PBEsol gives InGa4AlN6 [#156] a formation energy of -0.59 eV per atom.

r²SCAN gives Y2ScNa3O6 [#12] a formation energy of -3.06 eV per atom.

PBEsol predicts that HfAuAgZn [#216] has a volume of 17.0 Å³ per atom.

PET-OMAD-S (machine-learned potential) gives VIrAl2 [#123] a formation energy of -0.45 eV per atom.

EV93 predicts that ScNiAs [#216] (on the lattice of ScPdAs) has a net magnetic moment of 0.00 μB per atom.

PBEsol gives SnHg2TeSSe [#4] (at 1 GPa) a volume of 27.6 Å³ per atom.

r2SCAN+D4 gives Cd2Mg3ZnS6 [Cm] a volume of 22.8 Å³ per atom.

optB88-vdW gives Mg6Pd2Cu [#164] (remark: doubtful: it includes the strain energy of another functional's geometry) a formation energy of -0.38 eV per atom.

MS2 predicts that CdSO4 [I-4] has a volume of 17.5 Å³ per atom. Experiment gives CdSO4 (Pmn21) a volume of 12.12 Å³/atom (diffraction).

HSE06 predicts that InAl3P3N [#156] has a calculated smallest direct gap of 0.275 eV.

SG4 predicts that Ge4Si3C [#6] (-3.6% biaxial strain in the (100) plane) has a volume of 17.4 Å³ per atom.

r2SCAN+D3(BJ) predicts that MgAgSeSO6 [#8] has a formation energy of -1.27 eV per atom.

r²SCAN gives Ni3Al [#225] a density of 7.664 g/cm³, a mean distance to the nearest neighbour of 2.427 Å, a lattice constant a of 5.604 Å and a mean distance from the Ni site to its 8 nearest neighbours of 2.427 Å. In experiments on Ni3Al (Pm-3m), the density is 7.25 g/cm³.

MACE-MPA-0 (machine-learned potential) gives K3InP2 [#72] a formation energy of -0.39 eV per atom.

r2SCAN+rVV10 predicts that NiSi2 [#58] has a formation energy of -0.17 eV per atom. Experimentally, NiSi2 (Fm-3m) has a formation enthalpy of -86.5 kJ/mol (298 K).

HSE06 predicts that K3ClBr2 [#164] (at 1.5 GPa) has a calculated band gap of 5.95 eV.